* Li3Ag3Sn2 [Pmm2], -1% biaxial strain in the (001) plane: GGA-PBEsol density of states N(E) averaged over approximately E_F ± 0.2 eV 0.257 states/eV per atom, E_strained − E_unstrained 1.261 meV/atom, mean in-plane normal stress in the tension-positive convention -1.039 GPa
* Cd₃GeO₄ [Cm]: r²SCAN density of states N(E) averaged over approximately E_F ± 0.2 eV 0.154 states/eV per atom
* InGa3Te4 [P3m1]: DFT-LDA density of states N(E) averaged over approximately E_F ± 0.2 eV 0.019 states/eV per atom
* InSb [Pmmn]: DFT-LDA density of states N(E) averaged over approximately E_F ± 0.2 eV 0.615 states/eV per atom, ⟨v_F⟩ 8.064 10⁵ m/s
* ZnO [P4/nmm]: PBE+D3(BJ) (remark: doubtful) density of states N(E) averaged over approximately E_F ± 0.2 eV 0.050 states/eV per atom
* TaZr [P3̄m1]: r²SCAN density of states N(E) averaged over approximately E_F ± 0.2 eV 1.531 states/eV per atom, ⟨v_F⟩ 2.819 10⁵ m/s
* NiCoFe₂ [Fm3̄m], P = 12 GPa: r²SCAN density of states N(E) averaged over approximately E_F ± 0.2 eV 1.231 states/eV per atom, ⟨v_F⟩ 2.529 10⁵ m/s, spin polarization ratio near the Fermi energy -79.65 %, maximum spin magnetic moment on a single atom 2.959 μB
* WNbCSi [P4/mmm]: GGA-PBE density of states N(E) averaged over approximately E_F ± 0.2 eV 0.596 states/eV per atom, ⟨v_F⟩ 5.404 10⁵ m/s
* MnP-type WP [Pnma], P = 12 GPa: GGA-PBEsol density of states N(E) averaged over approximately E_F ± 0.2 eV 0.397 states/eV per atom
* Sn₂Ag [I4/mmm]: GGA-PBEsol density of states N(E) averaged over approximately E_F ± 0.2 eV 0.390 states/eV per atom, ⟨v_F⟩ 9.934 10⁵ m/s
* anti-CdI2-type Ti₂O, -4.5% biaxial strain in (0001), no Poisson relaxation: GGA-PBE density of states N(E) averaged over approximately E_F ± 0.2 eV 0.347 states/eV per atom, E_strained − E_unstrained 73.38 meV/atom, mean in-plane normal stress in the tension-positive convention -23.19 GPa
* Ir₂EuGe₂ [I4/mmm]: revPBE (remark: doubtful) density of states N(E) averaged over approximately E_F ± 0.2 eV 0.708 states/eV per atom, spin polarization ratio near the Fermi energy 55.78 %
* PdCo₃ [C2/m]: WC density of states N(E) averaged over approximately E_F ± 0.2 eV 0.995 states/eV per atom, spin polarization ratio near the Fermi energy -71.49 %, maximum spin magnetic moment on a single atom 1.774 μB
* SnGe [Pmm2], -2% [010] uniaxial strain: LDA+SOC (remark: doubtful) density of states N(E) averaged over approximately E_F ± 0.2 eV 0.109 states/eV per atom
* Ta₂AsP [Imm2], +4.5% shear, axes [010] and [100]: r²SCAN density of states N(E) averaged over approximately E_F ± 0.2 eV 0.126 states/eV per atom
* B2 AlNi: GGA-PBE density of states N(E) averaged over approximately E_F ± 0.2 eV 0.425 states/eV per atom, ⟨v_F⟩ 7.258 10⁵ m/s, polycrystalline shear modulus in the Voigt-Reuss-Hill approximation 71.68 GPa, Young's modulus (Voigt–Reuss–Hill average) 187.0 GPa, elastic stiffness c11 204.6 GPa, elastic stiffness c12 136.3 GPa; vs experiment: shear modulus 71.5 GPa (polycrystal, 295 K), Young's modulus 190 GPa, C11 199 GPa, C12 143 GPa (B2, single crystal, 298 K)
* Ge₂SbGaTe₅ [P3m1]: revPBE density of states N(E) averaged over approximately E_F ± 0.2 eV 0.279 states/eV per atom
* GaCuRbN₂ [P4̄m2], using the RbCuAlN₂ cell parameters: GGA-PBE density of states N(E) averaged over approximately E_F ± 0.2 eV 0.408 states/eV per atom, spin polarization ratio near the Fermi energy 3.53 %, maximum spin magnetic moment on a single atom 0.376 μB
* TiZrSe₄ [I4̄m2], -1.5% [100] uniaxial strain: GFN1-xTB (tight binding) density of states N(E) averaged over approximately E_F ± 0.2 eV 0.535 states/eV per atom, E_strained − E_unstrained 2.727 meV/atom, uniaxial tensile stress (negative in compression) -2.495 GPa
* Sn₂GeC [P4̄m2], ε_biax = -1% in the (001) plane: revPBE (remark: doubtful) density of states N(E) averaged over approximately E_F ± 0.2 eV 0.143 states/eV per atom
* Sr₂NaCBr [P4mm]: GGA-PBE density of states N(E) averaged over approximately E_F ± 0.2 eV 0.317 states/eV per atom
* CuRhP [P-62m]: DFT-LDA density of states N(E) averaged over approximately E_F ± 0.2 eV 0.698 states/eV per atom
* L12 TaIr3 [Pm-3m], +2.25% biaxial strain in the (001) plane, other dimensions held: vdW-DF-C09 density of states N(E) averaged over approximately E_F ± 0.2 eV 0.398 states/eV per atom, ⟨v_F⟩ 5.801 10⁵ m/s, E_strained − E_unstrained 35.57 meV/atom, mean in-plane normal stress in the tension-positive convention 16.17 GPa
* epsilon-Ti₂N [P4₂/mnm], +1% biaxial strain in (001), no Poisson relaxation: GGA-PBE density of states N(E) averaged over approximately E_F ± 0.2 eV 0.505 states/eV per atom, E_strained − E_unstrained 3.546 meV/atom, mean in-plane normal stress in the tension-positive convention 4.637 GPa
* SnTaSe₄, isolated sheet, +3% uniaxial strain along the shortest lattice vector: GGA-PBEsol density of states N(E) averaged over approximately E_F ± 0.2 eV 0.447 states/eV per atom, E_strained − E_unstrained 5.839 meV/atom, in-plane uniaxial stress (+ tensile, − compressive) 1.371 N/m
* Cd₃Sn₂Se₄Te [I4mm], using the Sn₂Ge₃Se₄Te cell parameters: GGA-PBE density of states N(E) averaged over approximately E_F ± 0.2 eV 0.124 states/eV per atom
* AlVO₃ [R3c], in the ferromagnetic phase: GGA-PBEsol density of states N(E) averaged over approximately E_F ± 0.2 eV 0.739 states/eV per atom, spin polarization ratio near the Fermi energy 100 %, maximum spin magnetic moment on a single atom 1.675 μB
* La2MnFeSi2 [P-4m2]: revTPSS density of states N(E) averaged over approximately E_F ± 0.2 eV 0.908 states/eV per atom, spin polarization ratio near the Fermi energy -51.46 %, maximum spin magnetic moment on a single atom 2.120 μB
* Mo₃NbC₂N₂ [Pm], -2.4% biaxial strain in (010), no Poisson relaxation: DFT-LDA density of states N(E) averaged over approximately E_F ± 0.2 eV 0.248 states/eV per atom, E_strained − E_unstrained 37.60 meV/atom, mean in-plane normal stress in the tension-positive convention -25.76 GPa
* In₂SnSe₂Te₂ [R3m]: rev-vdW-DF2 density of states N(E) averaged over approximately E_F ± 0.2 eV 0.236 states/eV per atom
* zinc-blende NbN: GGA-PBE density of states N(E) averaged over approximately E_F ± 0.2 eV 0.713 states/eV per atom, E − E(I41md) 393.6 meV/atom
* SiC [P3m1]: GFN1-xTB (tight binding) density of states N(E) averaged over approximately E_F ± 0.2 eV 0.251 states/eV per atom